Calculated properties

crystal  space group  case  functional  result  measured
NbC (niobium carbide)  P6_3/mmc  -  r2SCAN  N(E) within ~0.4 eV of EF 0.374 states/eV per atom; G_VRH 162.3 GPa; VRH-averaged elastic modulus E 414.6 GPa; ΔE relative to the B1 phase 18.54 meV per atom; Poisson's ratio (Voigt–Reuss–Hill average) 0.277; polycrystalline longitudinal sound velocity 8.242 km s⁻¹  NbC (Fm-3m): shear modulus = 198 GPa (room-temperature experiment of Brown et al. 1966), Young's modulus = 580 GPa, Poisson's ratio = 0.22 (298 K)
Hg3STe2  C2  C2 chemical order, 38% hetero-pairs  r2SCAN  average volume per atom 31 Å3/atom  -
CuLi7  Cmmm  +1.5% shear, axes [010] and [100]  PBEsol  N(E) within ~0.2 eV of EF 0.386 states/eV per atom; strain-induced change in total energy 0.143 meV per atom; σ_shear 0.193 GPa  -
Al5P2As2Sb  C2  constrained to the Ga5P2As2Sb lattice  HSE06  calculated Eg (direct) 2.206 eV  -
SiO2 (silica)  P2_1/c  -  r2SCAN  average volume per atom 16 Å3/atom  SiO2 (P3221): volume = 12.55 Å³/atom (diffraction)
Al3CuNi3  R3m  -  PBEsol  N(E) within ~0.2 eV of EF 0.940 states/eV per atom  -
Cu4AgRu2  R3m  +2.25% biaxial strain parallel to (0001)  PET-OMAD-S (machine-learned potential)  strain-induced change in total energy 14.50 meV per atom; direction-averaged in-plane stress σip (positive for tension) 7.572 GPa  -
monoclinic benzene (C6H6)  -  P = 4 GPa  DSH  calculated Eg (direct) 6.452 eV  -